Calculated properties

In3Ga5P2As6 (R3m)
functional: r2SCAN
calculated direct band gap: 0.299 eV

MgZn3Te4 (P-43m), -1.5% biaxial strain in the (110) plane
functional: optB86b-vdW
calculated direct band gap: 1.275 eV
measured: unstrained MgZn3Te4 (alloy, F-43m): band gap 2.4 eV (UV-vis-NIR transmittance)

Te (P3$_1$21), uniaxial strain ε = -1% along [0001]
functional: HSE06
calculated direct band gap: 1.200 eV
measured: unstrained Te (P3121): band gap 0.33 eV (0 K)

Mg$_2$Hg$_4$Se$_5$S (Cm), -0.75% biaxial strain parallel to (100)
functional: HSE06
calculated direct band gap: 1.165 eV
total energy per atom referenced to zero strain: 0.707 meV atom⁻¹
half-trace of the in-plane stress tensor (compression negative): -0.547 GPa

Sr$_2$HfPtO$_6$ (C2/m), -1.5% biaxial strain parallel to (001)
functional: r2SCAN+D3(BJ)-ATM
calculated direct band gap: 2.280 eV

Ti$_2$Ni$_2$GeSi (R3m)
functional: HSE06
calculated direct band gap: 1.517 eV

AsSI (C2/m), using the SbSI cell parameters
functional: DSH
calculated direct band gap: 2.090 eV

As$_5$P$_3$ (P3m1)
functional: HISS+SOC
remark: doubtful
calculated direct band gap: 1.266 eV

Pb$_2$ZnSnTe$_4$ (R-3m), using the Pb$_2$CdSnTe$_4$ cell parameters
functional: HSE06
remark: doubtful
calculated direct band gap: 0.761 eV

Ba2Bi2O2S3 (C2/m)
functional: HSE06
calculated direct band gap: 2.333 eV

InGaAl2O6 (R-3, No. 148), +1% uniaxial strain along [0001], other dimensions held
functional: r2SCAN
calculated direct band gap: 4.141 eV

Sb2Se2Te (R3m), +1% uniaxial strain along [0001]
functional: LDA
calculated direct band gap: 0.339 eV

Ga$_2$AlN$_3$ (I-4m2), -0.75% biaxial strain parallel to (110)
functional: mBEEF
calculated direct band gap: 2.937 eV
measured: Ga2AlN3 (alloy, P63mc): band gap 4.09 eV (film, photoluminescence peak)

MnAlSn (Pnma), +1.6% biaxial strain parallel to (001)
functional: optB88-vdW
calculated direct band gap: 0.546 eV

In$_2$Ga$_2$AsP$_3$ (Pmm2)
functional: PBEsol0
calculated direct band gap: 2.096 eV

FeSi$_2$ (P4$_2$/mnm)
functional: HSE06
calculated direct band gap: 1.885 eV
measured: FeSi2 (β, Cmce): smallest direct gap 0.87 eV (77 K, optical measurements)